ReSSe in P-3m1, +2% biaxial strain in the (0001) plane by r2SCAN+D3(BJ) => volume 19.1 Å³/atom
L12 TiPd3 in Pm-3m by r2SCAN+rVV10 => volume 14.7 Å³/atom; vs lab value: volume = 13.94 Å³/atom (diffraction)
H4KN2Rb in No. 6, +0.75% [100] uniaxial strain by LDA => volume 12.7 Å³/atom
tantalum vanadium phosphide TaVP2 in No. 5, biaxially strained by -0.5% in the (001) plane by PBEsol => volume 14.3 Å³/atom
Cr3WMo2N6 in Cm by PBEsol => volume 8.9 Å³/atom
C3Si5 in No. 160 by PBE => volume 12.5 Å³/atom
CoNa5O2S in No. 123, biaxially strained by -1% in the (001) plane by PBE => volume 18.8 Å³/atom; vs lab value: unstrained CoNa5O2S (P4/mmm): volume = 18.92 Å³/atom (diffraction)
AlB5P6 in Amm2 by GFN1-xTB (tight binding) => volume 17.6 Å³/atom
intermetallic Pt2AuAg in No. 10, biaxially strained by -0.75% in the (001) plane by PBE => volume 16.4 Å³/atom
CO4Sn in No. 5 by MACE-MPA-0+D3(BJ) (machine-learned potential) => volume 16.7 Å³/atom
intermetallic YNi9In2 in No. 127 by PBE => volume 13.6 Å³/atom
zinc-blende SiGe in F-43m by SCAN => volume 21.3 Å³/atom